PBE0@PBE predicts that rhombohedral ordered In$_{0.5}$Ga$_{1.5}$O$_3$ in R3 (-2.4% biaxial strain in the (0001) plane) has a calculated min. direct gap of 4.831 eV. When In0.5Ga1.5O3 (alloy, monoclinic beta-Ga2O3 type (dominant), C2/m) is measured, the band gap is 4.55 eV (film). GGA-PBE predicts that trigonal Ba$_2$SrO$_3$ (barium strontium oxide) in P$\bar{3}$m1 (at 3 GPa) (remark: without LO-TO splitting) has a highest optical phonon frequency at Γ of 410 cm-1. GGA-PBEsol predicts that orthorhombic ordered HfGe$_{0.5}$Si$_{0.5}$O$_4$ in Cmm2 has a density of 7.753 g/cm³, a nearest-neighbor distance averaged over all atoms of 1.872 angstrom, a unit cell dimension a of 6.422 angstrom, a lattice constant b of 6.466 angstrom, a cell parameter along the c axis of 6.042 angstrom and an average distance from the Hf site to its 6 nearest neighbors of 2.062 angstrom. r²SCAN predicts that h-BN in P63/mmc (-1.5% biaxial strain in the (0001) plane) has a calculated electronic band gap of 4.23 eV. When unstrained BN (hexagonal, P63/mmc) is measured, the band gap is 5.8 eV (298 K). GGA-PBEsol gives hexagonal La-Au compound LaAu$_2$ in P6/mmm (remark: without LO-TO splitting) a highest optical phonon frequency at Γ of 137 cm-1. GGA-PBE predicts that tetragonal Pt-Cd-Pb compound PtCdPb in P$\bar{4}$2m has a formation enthalpy of -0.21 eV atom⁻¹. r²SCAN predicts that CsSnIBr2 in P4/mmm (-1% uniaxial strain along [110]) has a total energy per atom referenced to zero strain of 0.339 meV per atom and a σ$_{uniaxial}$ (tensile > 0) of -0.239 GPa. GFN1-xTB (tight binding) predicts that monoclinic ordered W$_{0.5}$Mo$_{0.5}$S$_{0.75}$Se$_{1.25}$ in Pm (+2.4% biaxial strain in the (001) plane) has a calculated min. direct gap of 1.241 eV. r²SCAN gives monoclinic ordered In$_{0.2}$Ga$_{0.4}$Al$_{0.4}$As in Cm (+1% biaxial strain in the (001) plane) a volume per atom of 24.1 Å³ per atom. rev-vdW-DF2 predicts that SnCd3Se3Te in Pmmm has a density of electronic states g(E) within roughly 0.2 eV on either side of the Fermi level of 0.199 states/eV per atom. PET-OMat-S (machine-learned potential) gives trigonal Pb$_6$S$_3$SeTe$_2$ in P3m1 (remark: doubtful: it relaxed to a cell whose proportions differ from the given one's by over 8%) a lowest zone-centre optic mode frequency (negative when imaginary) of 14.50 cm-1. GGA-PBE gives vacancy-ordered double perovskite Cs$_2$PbCl$_6$ in Fm$\bar{3}$m (+1.5% uniaxial strain along [111]) a calculated electronic band gap of 1.41 eV. GGA-PBE gives SnSiO4 in P-421m (on the lattice of SnGeO4) a hole conductivity effective mass (directional harmonic mean) of 1.723 mₑ. GGA-PBEsol predicts that PdCoGaAl in P4mm has a unit cell dimension a of 2.881 angstrom, a cell parameter along the c axis of 6.165 angstrom, a density of 8.507 g/cm³, a nearest-neighbor distance averaged over all atoms of 2.506 angstrom, a shortest Ga nearest-neighbour distance of 2.461 angstrom and a longest Ga–neighbour distance in the first coordination sphere of 2.881 angstrom. GGA-PBEsol predicts that NiAs-type MoN (-0.5% biaxial strain in the (0001) plane) has a unit cell dimension a of 2.817 angstrom, a cell parameter along the c axis of 5.663 angstrom, a density of 9.384 g/cm³, a nearest-neighbor distance averaged over all atoms of 2.156 angstrom, a shortest N nearest-neighbour distance of 2.156 angstrom and a longest N–neighbour distance in the first coordination sphere of 2.156 angstrom. In experiments on unstrained MoN (hexagonal), the density is 9.2 g/cm³ (298 K). GGA-PBE predicts that cubic CsPbBr$_3$ in Pm$\bar{3}$m (+3.6% shear strain between [110] and [001]) has a total energy per atom referenced to zero strain of 0.728 meV per atom and a τ$_{shear}$ of 0.159 GPa. GGA-PBE predicts that tetragonal CdO (cadmium oxide) in P4$_2$/mnm has a volume per atom of 17.9 Å³ per atom. Measurements on CdO (Fm-3m) find a volume of 12.94 Å³/atom (diffraction). r²SCAN gives rhombohedral ordered K$_{0.5}$Na$_{0.5}$NbO$_3$ in R3 (remark: doubtful) a hole conductivity effective mass (directional harmonic mean) of 1.853 mₑ. GGA-PBE gives trigonal AuCuGe$_2$ (gold copper germanide) in P$\bar{3}$m1 (+1% biaxial strain in the (10-10) plane) a calculated electronic band gap of 0.00 eV. LDA predicts that tetragonal AuTlO$_2$ (gold thallium oxide) in P4mm has a volume per atom of 14.3 Å³ per atom. r²SCAN gives InAgSi2O6 in I-42m a formation enthalpy of -1.93 eV atom⁻¹. HSE06@PBE gives trigonal ordered In$_{0.5}$Ga$_{0.5}$N in P3m1 (+2% biaxial strain in the (10-10) plane, other dimensions held) a calculated electronic band gap of 1.05 eV. Experiment gives In0.5Ga0.5N (alloy, wurtzite, P63mc) a band gap of 1.75 eV (film, 295 K, optical absorption). LDA predicts that rhombohedral Ge$_2$Bi$_2$Te$_5$ in R3m has a volume per atom of 30.3 Å³ per atom. GGA-PBE gives orthorhombic VCrN$_2$ (vanadium chromium nitride) in Pmm2 a density of electronic states g(E) within roughly 0.2 eV on either side of the Fermi level of 0.521 states/eV per atom and an avg. Fermi velocity v$_F$ of 2.417 10⁵ m/s. LAK gives cubic ReTe$_2$ (rhenium telluride) in Pa$\bar{3}$ (remark: doubtful: it includes the strain energy of another functional's geometry) a formation enthalpy of 0.20 eV atom⁻¹. r²SCAN predicts that Cu3Au-type Ni$_3$Pt has a formation enthalpy of -0.09 eV atom⁻¹. GGA-PBE gives rhombohedral Hf$_3$NbN$_4$ (hafnium niobium nitride) in R$\bar{3}$m (-3% biaxial strain in the (0001) plane) a calculated electronic band gap of 0.00 eV. GGA-PBEsol predicts that trigonal In$_3$Al$_3$As$_2$Sb$_4$ in P3m1 has a volume per atom of 29.7 Å³ per atom. HSE06@PBE gives trigonal La$_2$YLuO$_6$ (lanthanum yttrium lutetium oxide) in P3m1 a calculated min. direct gap of 6.104 eV. GGA-PBEsol gives orthorhombic CaCl$_2$ in Pnnm a formation enthalpy of -2.47 eV atom⁻¹. In the lab, it shows a formation enthalpy of -795.8 kJ/mol (hydrophilite, 298.15 K). GGA-PBE predicts that cubic LiInIr$_4$O$_8$ (lithium indium iridium oxide) in F$\bar{4}$3m (+2% biaxial strain in the (001) plane, other dimensions held) has a nearest-neighbor distance averaged over all atoms of 2.114 angstrom, a shortest Li nearest-neighbour distance of 2.236 angstrom and a longest Li–neighbour distance in the first coordination sphere of 2.236 angstrom. GGA-PBE predicts that tetragonal Hf-Ta-Pt-Zn compound HfTaPtZn in P4mm has a calculated electronic band gap of 0.00 eV.